At the PBE0@PBE level, a two-dimensional (2D) nanosheet of As2S3 shows a calculated E_gap of 2.39 eV.

According to PBEsol, cubic CdS (F-43m) has a calculated E_gap of 1.01 eV. In the lab, it shows a band gap of 2.5 eV.

According to PBE, LaMnCoGe2 (I-4m2) (remark: not the ground state; doubtful) has a calculated E_gap of 0.00 eV.

According to PBEsol, ordered In0.5Ga0.5P0.25As0.5Sb0.25 (Pmm2) (uniaxial [001] strain of -1.6%) has a calculated E_gap of 0.00 eV.

At the PBEsol level, AgCu2Al (R3m) (under an applied pressure of 3 GPa) shows a calculated E_gap of 0.00 eV.

At the HSE06@PBE level, InAl2P3 (Pmm2) (ε_biax = -2.4% in the (010) plane) shows a calculated E_gap of 1.91 eV.

According to PBE+D3(BJ), cubic AlSb (ε_biax = +2.4% in the (111) plane) has a calculated E_gap of 0.83 eV. Experiment gives unstrained AlSb (sphalerite, F-43m) a band gap of 1.6 eV (298 K).

At the LDA level, LaTe2 (P4/nmm) shows a calculated E_gap of 0.00 eV.

At the PBE level, Bi5Sb3S12 (Pm) shows a calculated E_gap of 1.26 eV.

According to WC, Sr2LuIn (Fm-3m) (with the lattice vectors of Sr2LaIn) has a calculated E_gap of 0.00 eV.

According to rev-vdW-DF2, FeSbTe4 (P2/m) (sheared by +1.8% between the [010] and [001] axes) has a calculated E_gap of 0.00 eV.

At the PBE+SOC level, AlMoN2 (P-3m1) (at 1.5 GPa) shows a calculated E_gap of 0.00 eV.

At the HSE06@PBE level, Mg2HfSiO6 (R3) (uniaxial [0001] strain of +2.4%) shows a calculated E_gap of 6.57 eV.

At the PBEsol level, a two-dimensional (2D) nanosheet of Bi4Sb2Te9 (under an in-plane biaxial strain of +0.5%) shows a calculated E_gap of 0.72 eV.

According to PBE, wurtzite InP (P63mc) has a calculated E_gap of 0.50 eV. In experiments on InP (P63mc), the band gap is 1.42 eV (nanostructure, 300 K, photoluminescence).

According to HSE06, ordered CdS0.5Te0.5 (P3m1) (uniaxial [11-20] strain of +1%) has a calculated E_gap of 0.81 eV.

According to PBE, CaPbPt3O8 (R3m) has a calculated E_gap of 0.37 eV.

According to GW (G0W0 from PBEsol), ScCuTe2 (P3m1) has a calculated E_gap of 0.94 eV.

At the r²SCAN0 level, TiSi2-type RuAl2 (uniaxial [100] strain of -2%) shows a calculated E_gap of 1.23 eV. Experimentally, unstrained RuAl2 (Fddd) has a band gap of 0.3 eV (polycrystal, 95% dense, Arrhenius fit of resistivity above 500 K).

At the LDA level, Ta2IrCo5 (Amm2) shows a calculated E_gap of 0.00 eV.

According to HSE06@PBE, rock-salt BaSe (Fm-3m) (at 1.5 GPa) has a calculated E_gap of 2.63 eV. Experimentally, BaSe (NaCl structure, Fm-3m) at ambient pressure has a band gap of 3.42 eV (2 K, indirect, X-Gamma).

At the GW (G0W0 from PBE) level, HfSiO4 (P-6m2) shows a calculated E_gap of 7.07 eV. In the lab, HfSiO4 (amorphous) shows a band gap of 6.0 eV.

At the LDA level, MoSSe (P-3m1) (+4.5% uniaxial strain along [0001], other dimensions held) shows a calculated E_gap of 0.76 eV. Measurements on MoSSe (P3m1) find an optical gap of 1.78 eV (film, 1 layer, 0 K, photoluminescence of the neutral exciton).

At the rev-vdW-DF2 level, TaWS2Te2 (Cm) (uniaxial [010] strain of +3%, laterally clamped) shows a calculated E_gap of 0.00 eV.

According to GW (G0W0 from PBE), AgAlS2 (P3m1) (uniaxial [1-100] strain of -1%) has a calculated E_gap of 2.77 eV. As measured, AgAlS2 (I-42d) has a band gap of 3.19 eV (the energy of the direct band-edge exciton, at 300 K, by thermoreflectance spectroscopy, on a single crystal).

According to HSE06@PBE, ordered Ba0.5Sr0.5ZrO3 (Amm2) has a calculated E_gap of 5.14 eV.

At the rVV10 level, AuGaO2 (P4/mmm) shows a calculated E_gap of 0.00 eV.

According to HSE06, MoSn2 (P6222) (remark: doubtful: the step to a band edge, which was taken from another method's bands, may not hold here) has a calculated E_gap of 0.75 eV.

According to PBEsol, La2LuAlO6 (Pm) has a calculated E_gap of 3.25 eV.

At the HSE06 level, Ga4AlIn3As8 (R3m) shows a calculated E_gap of 1.01 eV.

At the MS2 level, ordered Zr0.25Ti0.75O2 (P1) shows a calculated E_gap of 2.90 eV.

According to HSE06, PdPtTe2Se2 (P2/m) has a calculated E_gap of 0.00 eV.